{"compound": "SrMgO4", "space_group": "C2", "method": "r²SCAN", "theoretical smallest direct gap [eV]": 4.025}
{"compound": "ordered Na3AlAs0.5P1.5", "space_group": "Cm", "method": "GGA-PBEsol", "mean electron effective mass [electron masses]": 0.19}
{"compound": "1T-NbTe2", "system": "uniaxial strain ε = -1% along [1-100]", "expt.": "unstrained NbTe2 (monoclinic distorted 1T, C2/m): highest zone-centre phonon 254.1 cm⁻¹ (Raman spectroscopy)", "method": "r2SCAN+D3(BJ)", "remark": "without LO-TO splitting", "highest zone-center phonon frequency [cm⁻¹]": 266}
{"compound": "Ba3SrGa4Si4", "space_group": "P-6m2", "system": "-2.25% uniaxial strain along [0001]", "method": "MS-PBEl", "density of states within about 0.4 eV of the Fermi level [states/eV per atom]": 0.432, "energy relative to the unstrained cell [meV/atom]": 3.531, "uniaxial stress, positive in tension [GPa]": -1.874}
{"compound": "CsSnCl3", "space_group": "Pnma", "method": "HSE", "formation energy [eV per atom]": -1.51}
{"compound": "Ni8Sn", "space_group": "I4/mmm", "method": "r²SCAN", "net magnetic moment [μB per atom]": 0.46}
{"compound": "K2BaMgP2", "space_group": "P-4m2", "method": "LDA", "theoretical smallest direct gap [eV]": 0.645}
{"compound": "ordered SnS1.5Se0.25Te0.25", "space_group": "R3m", "method": "GGA-PBEsol", "volume [Å³ per atom]": 24.7}
{"compound": "Cd3Zn3SeTe5", "space_group": "P3m1", "system": "at 0.5 GPa", "method": "GGA-PBEsol", "lowest optical phonon at the zone centre (negative if imaginary) [cm⁻¹]": 19.68}
{"compound": "Y2Sc2AlN5", "space_group": "R3m", "method": "PET-OMAD-S+D3(BJ) (machine-learned potential)", "elastic constant C44 [GPa]": 138.9, "Poisson's ratio (Hill average)": 0.218, "longitudinal speed of sound in a polycrystal [km/s]": 8.466, "transverse speed of sound in a polycrystal [km/s]": 5.082, "elastic Debye temperature [K]": 741.0}
{"compound": "AlB4P3As2", "space_group": "R3m", "method": "SG4", "elastic constant C44 [GPa]": 59.70, "Poisson's ratio (Hill average)": 0.237, "Vickers hardness (empirical estimate) [GPa]": 12.49, "longitudinal speed of sound in a polycrystal [km/s]": 7.988, "transverse speed of sound in a polycrystal [km/s]": 4.687, "elastic Debye temperature [K]": 645.0}
{"compound": "K2AuI", "space_group": "Fm-3m", "method": "GGA-PBEsol", "formation energy [eV per atom]": -0.82}
{"compound": "LuCuIn3", "space_group": "I4mm", "method": "WC", "density of states within about 0.2 eV of the Fermi level [states/eV per atom]": 0.258}
{"compound": "L12-ordered CoPt3", "system": "-1.5% equibiaxial strain in (001)", "expt.": "unstrained Co0.25Pt0.75 (Pm-3m): saturation moment per atom 0.7 μB", "method": "r2SCAN+SOC", "remark": "doubtful: the run may have ended in a false, metastable or unconverged electronic or spin state", "net magnetic moment [μB per atom]": 0.79}
{"compound": "VPt3", "space_group": "Pm-3m", "method": "r²SCAN", "remark": "without LO-TO splitting", "highest zone-center phonon frequency [cm⁻¹]": 187}
{"compound": "ZrSn3S7Se", "space_group": "P3m1", "system": "+2.25% shear strain between [11-20] and [1-100]", "method": "rVV10", "remark": "without LO-TO splitting", "highest zone-center phonon frequency [cm⁻¹]": 328}
{"compound": "SrIn2", "space_group": "P4/nmm", "method": "r2SCAN+D3(BJ)", "density of states within about 0.2 eV of the Fermi level [states/eV per atom]": 0.229}
{"compound": "MgB2GeO6", "space_group": "R-3", "system": "+4.5% equibiaxial strain in (11-20)", "method": "r2SCAN+rVV10", "volume [Å³ per atom]": 9.2}
{"compound": "ZrScRh10", "space_group": "C2/m", "method": "optB88-vdW", "density of states within about 0.4 eV of the Fermi level [states/eV per atom]": 1.151}
{"compound": "Y2RuCo3", "space_group": "R-3m", "method": "HSE", "density of states within about 0.2 eV of the Fermi level [states/eV per atom]": 0.377, "spin polarisation near the Fermi level [%]": -4.83, "elastic constant C11 [GPa]": 26.58, "elastic constant C12 [GPa]": 206.5, "elastic constant C13 [GPa]": 75.64, "elastic constant C33 [GPa]": 167.4}
{"compound": "CrMo3Ru2", "space_group": "R-3m", "system": "-2.4% equibiaxial strain in (11-20)", "method": "HSE", "remark": "without LO-TO splitting", "highest zone-center phonon frequency [cm⁻¹]": 418}
{"compound": "Ga4NP2Bi", "space_group": "R3m", "method": "r²SCAN", "lowest optical phonon at the zone centre (negative if imaginary) [cm⁻¹]": 23.31}
{"compound": "Sn3S5Se", "space_group": "P3m1", "method": "HSE06+D3(BJ)", "formation energy [eV per atom]": -0.28}
{"compound": "Fe6AlGaSi4", "space_group": "I4/mmm", "method": "GGA-PBEsol", "formation energy [eV per atom]": -0.55}
{"compound": "TaFePtPd", "space_group": "I-4m2", "method": "r²SCAN", "density of states within about 0.2 eV of the Fermi level [states/eV per atom]": 0.690, "mean Fermi velocity [10⁵ m/s]": 2.954, "spin polarisation near the Fermi level [%]": -55.38, "largest spin moment on one atom [μB]": 2.606}
{"compound": "NaCaAt3", "space_group": "P6_3/mmc", "system": "at 1 GPa", "method": "PET-MAD-S 1.6 (machine-learned potential)", "volume [Å³ per atom]": 44.3}
{"compound": "Cs2NaZnF6", "space_group": "Fm-3m", "system": "at 8 GPa", "method": "GGA-PBEsol", "volume [Å³ per atom]": 14.3}
{"compound": "Ta2CrRu", "space_group": "Fm-3m", "method": "GGA-PBEsol", "volume [Å³ per atom]": 14.9}
{"compound": "CdSe", "space_group": "P3121", "method": "Stillinger-Weber (force field)", "remark": "doubtful", "lowest optical phonon at the zone centre (negative if imaginary) [cm⁻¹]": 29.31}
{"compound": "CdHg3S3Te", "space_group": "R3m", "method": "HSE", "volume [Å³ per atom]": 28.1}
{"compound": "Ba2CrTaSO5", "space_group": "I4mm", "method": "PBEsol+DMFT", "remark": "not the ground state", "theoretical band gap [eV]": 1.90}
{"compound": "HgZn4Te5", "space_group": "Imm2", "method": "r²SCAN", "theoretical band gap [eV]": 1.13}